Computed values

At the DFT-HSE06 level, VPd<sub>5</sub>Te [P4/mmm] shows a net magnetization of 0.00 μB per atom.
At the DFT-HSE06 level, LuNi5 [P6/mmm] (+1% uniaxial strain along [0001]) (remark: doubtful: the run may have ended in a false, metastable or unconverged electronic or spin state) shows a density of electronic states g(E) within roughly 0.2 eV on either side of the Fermi level of 0.351 states/eV per atom, an electron spin polarization in an energy window around E<sub>F</sub> of -34.49 % and a highest spin magnetic moment among all atomic sites of 0.841 Bohr magnetons.
At the DFT-PBEsol level, Fe<sub>2</sub>CuPdTe<sub>8</sub> [C2/m] shows a density of electronic states g(E) within roughly 0.4 eV on either side of the Fermi level of 0.718 states/eV per atom, an electron spin polarization in an energy window around E<sub>F</sub> of -22.25 % and a highest spin magnetic moment among all atomic sites of 0.543 Bohr magnetons.
At the DFT-PBEsol level, clinopyroxene MnGeO<sub>3</sub> (spins ferromagnetic) shows a highest spin magnetic moment among all atomic sites of 4.451 Bohr magnetons. In the lab, MnGeO3 (C2/c) shows an ordered moment of 4.29 μB (for Mn, 4 K, neutron powder diffraction).
At the M05 level, MgZn5S6 [C222] (-3% uniaxial strain along [001], other dimensions held) shows a computed VBM–CBM gap of 4.56 eV.
At the DFT-r2SCAN level, 4H-Ge (+1.5% shear strain between [0001] and [11-20]) shows a strain energy per atom of 0.768 meV atom⁻¹ and a shear stress τ of 0.703 GPa.
According to Stillinger-Weber (force field), HgZnSSe [R3m] (-1.5% biaxial strain in the (0001) plane) (remark: without LO-TO splitting) has a maximum zone-center phonon frequency (no LO-TO splitting) of 434 cm^-1.
At the DFT-r2SCAN level, RbBrCl<sub>2</sub> [R-3m] (+1% biaxial strain in the (0001) plane) (remark: doubtful) shows a reciprocal of the direction-averaged inverse hole effective mass of 2.058 m_0.